Task: estimate the DFT (PBE) result for CdHgZnS3 (space group P3m1).
Answer: lattice constant a 4.088 Å, unit-cell parameter c 10.09 Å, mass density 5.395 g cm⁻³, mean nearest-neighbor separation 2.465 Å, minimum first-shell coordination distance d_min of Zn 2.345 Å and longest Zn bond length in the first coordination shell 2.456 Å

Task: estimate the PBE+D3(BJ) result for NbW2MoSe8 (space group Imm2).
Answer: lattice constant a 3.317 Å, lattice constant b 25.24 Å, unit-cell parameter c 5.748 Å, mass density 8.203 g cm⁻³, mean nearest-neighbor separation 2.542 Å and minimum first-shell coordination distance d_min of Nb 2.564 Å

Task: estimate the DFT (PBE) result for Er3Ni7B2 (space group P63/mmc).
Answer: lattice constant a 5.038 Å and unit-cell parameter c 14.24 Å
Experiment gives it a = 5.045 Å (298 K).

Task: estimate the DFT (PBE) result for ScNi2In2 (space group P4/nmm).
Answer: lattice constant a 4.470 Å and unit-cell parameter c 9.508 Å

Task: estimate the PBE+D3(BJ) result for ScB5P6 (space group P-62m) (2 GPa).
Answer: lattice constant a 5.873 Å, unit-cell parameter c 6.126 Å, mass density 2.585 g cm⁻³, mean nearest-neighbor separation 1.920 Å and mean distance d_avg of the 3 nearest atoms from the Sc site 2.342 Å

Task: estimate the r²SCAN+D3(BJ) result for SnSSe (space group C2/m).
Answer: lattice constant a 13.80 Å, lattice constant b 3.744 Å, unit-cell parameter c 6.471 Å, mass density 5.127 g cm⁻³, mean nearest-neighbor separation 2.620 Å and conventional unit cell angle β 117.1 °

Task: estimate the DFT (PBEsol) result for wolframite nickel tungsten oxide (-1.5% axial strain in the [001] direction).
Answer: lattice constant a 4.554 Å, lattice constant b 5.652 Å, unit-cell parameter c 4.820 Å, mass density 8.206 g cm⁻³, mean nearest-neighbor separation 1.872 Å and minimum first-shell coordination distance d_min of W 1.810 Å
In the lab, NiWO4 (P2/c) shows a = 4.6, b = 5.666, c = 4.912 Å (powder X-ray diffraction, on the paper's own axes).

Task: estimate the DFT (PBE) result for Ni2In3 (space group P-3m1).
Answer: lattice constant a 4.432 Å, unit-cell parameter c 5.371 Å, mass density 8.395 g cm⁻³ and mean nearest-neighbor separation 2.661 Å
Measurements on it find a = 4.39 Å (experimental value quoted from a crystallographic compilation).

Task: estimate the DFT (PBE) result for TaNbO5 (space group Pmn21).
Answer: lattice constant a 3.860 Å, lattice constant b 3.948 Å, unit-cell parameter c 13.06 Å, mass density 5.903 g cm⁻³ and mean nearest-neighbor separation 1.887 Å

Q: What does DFT (PBEsol) give for GeAs2S2Te2 (space group Cm) (at 4 GPa)?
A: The lattice constant a is 12.24 Å, the lattice constant b is 5.395 Å, the unit-cell parameter c is 10.82 Å, the mass density is 5.627 g cm⁻³, the mean nearest-neighbor separation is 2.452 Å and the minimum first-shell coordination distance d_min of As is 2.233 Å.

Q: What does DFT (PBE) give for SnGeSi2O8 (space group Pm) ((010)-plane biaxial strain: -1%)?
A: The lattice constant a is 4.372 Å, the lattice constant b is 2.912 Å, the unit-cell parameter c is 8.895 Å, the mass density is 5.507 g cm⁻³, the mean nearest-neighbor separation is 1.843 Å and the minimum first-shell coordination distance d_min of O is 1.785 Å.

Task: estimate the DFT (PBE) result for In3Ga2Al3N8 (space group P3m1) (-1.2% axial strain in the [11-20] direction).
Answer: lattice constant a 3.311 Å, unit-cell parameter c 21.76 Å, mass density 5.485 g cm⁻³, mean nearest-neighbor separation 1.973 Å, minimum first-shell coordination distance d_min of Al 1.879 Å and longest Al bond length in the first coordination shell 1.993 Å

Task: estimate the DFT (PBE) result for NiAs-type manganese monoselenide (-1% axial strain in the [1-100] direction).
Answer: lattice constant a 3.762 Å, unit-cell parameter c 6.187 Å, mass density 5.827 g cm⁻³, mean nearest-neighbor separation 2.663 Å, minimum first-shell coordination distance d_min of Se 2.663 Å and longest Se bond length in the first coordination shell 2.677 Å
In the lab, unstrained MnSe (Fm-3m) shows a density of 5.45 g/cm³. In the lab, unstrained MnSe (NiAs type, P63/mmc) shows a = 3.87, c = 6.3 Å (powder, 4.2 K, neutron diffraction).

Task: estimate the DFT (PBE) result for GdVO4 (space group I41/amd) (-2% biaxial strain in the (001) plane).
Answer: lattice constant a 7.134 Å, unit-cell parameter c 6.457 Å, mass density 5.501 g cm⁻³, mean nearest-neighbor separation 1.817 Å, minimum first-shell coordination distance d_min of O 1.718 Å and longest O bond length in the first coordination shell 1.718 Å
Experimentally, unstrained GdVO4 (I41/amd) has a = 7.21, c = 6.346 Å (298 K, powder XRD) and a density of 5.47 g/cm³ (single crystal).

Q: What does DFT (PBEsol) give for Ti2Ta2Si3Ge (space group Pmm2)?
A: The lattice constant a is 3.466 Å, the lattice constant b is 7.641 Å, the unit-cell parameter c is 4.620 Å, the mass density is 8.340 g cm⁻³, the mean nearest-neighbor separation is 2.575 Å and the minimum first-shell coordination distance d_min of Si is 2.548 Å.

Task: estimate the DFT (PBE) result for ZnSiO3 (zinc metasilicate) (space group C2/m).
Answer: lattice constant a 12.29 Å, lattice constant b 2.851 Å, unit-cell parameter c 5.816 Å, mass density 4.792 g cm⁻³, mean nearest-neighbor separation 1.775 Å and conventional unit cell angle β 105.8 °
In the lab, ZnSiO3 (ilmenite, R-3) shows a density of 5.253 g/cm³ (X-ray density, powder X-ray diffraction).

Task: estimate the DFT (r2SCAN) result for Y2AlSi2 (space group Immm) (+3% uniaxial strain along [010]).
Answer: lattice constant a 4.045 Å, lattice constant b 5.869 Å, unit-cell parameter c 8.694 Å, mass density 4.199 g cm⁻³, mean nearest-neighbor separation 2.709 Å and minimum first-shell coordination distance d_min of Al 2.649 Å
Experimentally, Y2AlSi2 (Immm) has a = 4.05, b = 5.748, c = 8.663 Å (diffraction, on the paper's own axes).

Q: What does DFT (PBEsol) give for RuCoNiSi6 (space group P3m1) ((0001)-plane biaxial strain: +1%)?
A: The lattice constant a is 3.850 Å, the unit-cell parameter c is 9.498 Å, the mass density is 5.274 g cm⁻³, the mean nearest-neighbor separation is 2.322 Å, the minimum first-shell coordination distance d_min of Co is 2.257 Å and the longest Co bond length in the first coordination shell is 2.357 Å.

Q: What does DFT (PBE) give for Sr4V3O10 (space group I4/mmm) ((001)-plane biaxial strain: +0.5%)?
A: The lattice constant a is 3.870 Å, the unit-cell parameter c is 28.09 Å, the mass density is 5.237 g cm⁻³, the mean nearest-neighbor separation is 2.101 Å, the minimum first-shell coordination distance d_min of O is 1.935 Å and the longest O bond length in the first coordination shell is 1.970 Å.

Task: estimate the DFT (PBEsol) result for MgCd2Zn2HgO6 (space group Cm).
Answer: lattice constant a 12.38 Å, lattice constant b 3.383 Å, unit-cell parameter c 8.266 Å, mass density 6.661 g cm⁻³, mean nearest-neighbor separation 2.045 Å and conventional unit cell angle β 103.1 °

Q: What does DFT (PBE) give for ZrTiSi4 (space group Amm2) (-1% axial strain in the [010] direction)?
A: The lattice constant a is 3.634 Å, the lattice constant b is 3.588 Å, the unit-cell parameter c is 14.29 Å, the mass density is 4.482 g cm⁻³, the mean nearest-neighbor separation is 2.538 Å and the minimum first-shell coordination distance d_min of Ti is 2.614 Å.

Q: What does DFT (PBEsol) give for InAlO3 (space group C2/m) (+3% axial strain in the [001] direction)?
A: The lattice constant a is 12.73 Å, the lattice constant b is 3.159 Å, the unit-cell parameter c is 6.102 Å, the mass density is 5.264 g cm⁻³, the mean nearest-neighbor separation is 1.855 Å and the minimum first-shell coordination distance d_min of Al is 1.771 Å.

Q: What does DFT (PBE) give for NbTiSiGe (space group Pmmm)?
A: The lattice constant a is 3.639 Å, the lattice constant b is 3.801 Å, the unit-cell parameter c is 4.624 Å, the mass density is 6.268 g cm⁻³ and the mean nearest-neighbor separation is 2.631 Å.

Task: estimate the DFT (PBEsol) result for Cu3TaSe2S2 (space group Cmm2).
Answer: lattice constant a 7.673 Å, lattice constant b 7.935 Å, unit-cell parameter c 5.513 Å, mass density 5.874 g cm⁻³, mean nearest-neighbor separation 2.343 Å and minimum first-shell coordination distance d_min of Se 2.438 Å

Q: What does DFT (PBE) give for Pt2Pd4GeSi2 (space group Amm2) (+1.6% uniaxial strain along [001])?
A: The lattice constant a is 3.606 Å, the lattice constant b is 10.95 Å, the unit-cell parameter c is 6.879 Å, the mass density is 11.55 g cm⁻³, the mean nearest-neighbor separation is 2.465 Å and the minimum first-shell coordination distance d_min of Pt is 2.383 Å.

Task: estimate the PBE+D3(BJ) result for MoVS4 (space group P-3m1).
Answer: lattice constant a 3.144 Å, unit-cell parameter c 23.65 Å, mass density 4.514 g cm⁻³ and mean nearest-neighbor separation 2.369 Å

Task: estimate the PBE+D3(BJ) result for GeSiC2 (space group P-6m2) ((0001)-plane biaxial strain: +0.75%).
Answer: lattice constant a 3.185 Å, unit-cell parameter c 6.689 Å, mass density 3.525 g cm⁻³, mean nearest-neighbor separation 1.839 Å, minimum first-shell coordination distance d_min of Ge 1.839 Å and longest Ge bond length in the first coordination shell 1.839 Å

Task: estimate the DFT (PBE) result for HfZrNb2N4 (space group Pmmm).
Answer: lattice constant a 3.174 Å, lattice constant b 4.494 Å, unit-cell parameter c 6.364 Å, mass density 9.356 g cm⁻³, mean nearest-neighbor separation 2.235 Å and minimum first-shell coordination distance d_min of Zr 2.247 Å

Task: estimate the DFT (PBE) result for HfNb2MoN4 (space group Cm) (-0.75% axial strain in the [001] direction).
Answer: lattice constant a 12.30 Å, lattice constant b 2.995 Å, unit-cell parameter c 5.129 Å, mass density 9.980 g cm⁻³, mean nearest-neighbor separation 2.186 Å and minimum first-shell coordination distance d_min of Mo 2.163 Å

Q: What does DFT (PBE) give for InGaN2 (space group P3m1)?
A: The lattice constant a is 3.398 Å, the unit-cell parameter c is 16.69 Å, the mass density is 6.345 g cm⁻³, the mean nearest-neighbor separation is 2.028 Å, the minimum first-shell coordination distance d_min of Ga is 1.947 Å and the longest Ga bond length in the first coordination shell is 2.051 Å.

Q: What does DFT (PBE) give for Ti3MoRuCo (space group P4mm) ((001)-plane biaxial strain: +0.5%)?
A: The lattice constant a is 3.093 Å, the unit-cell parameter c is 9.195 Å, the mass density is 7.541 g cm⁻³, the mean nearest-neighbor separation is 2.656 Å, the minimum first-shell coordination distance d_min of Mo is 2.685 Å and the longest Mo bond length in the first coordination shell is 2.712 Å.

Q: What does DFT (PBEsol) give for LaLuCO (space group R3m) (-1.5% axial strain in the [0001] direction)?
A: The lattice constant a is 3.567 Å, the unit-cell parameter c is 17.34 Å, the mass density is 8.913 g cm⁻³, the mean nearest-neighbor separation is 2.458 Å, the minimum first-shell coordination distance d_min of C is 2.450 Å and the longest C bond length in the first coordination shell is 2.541 Å.